Simulation summary

Crystal  Space group  Case  Method  Remark  Calculated band gap [eV]  measured
Cd5 Hg3 S8  P3m1  -  LDA (VWN)  doubtful: the gap is so narrow that the bands may be crossed or inverted  0.09  -
O2 Pd1 Rh1  R-3m  under uniaxial strain of -2% in the [11-20] direction  DFT-HSE06  -  0.00  unstrained O2 Pd1 Rh1 (R-3m): band gap 0 eV (metallic, no gap)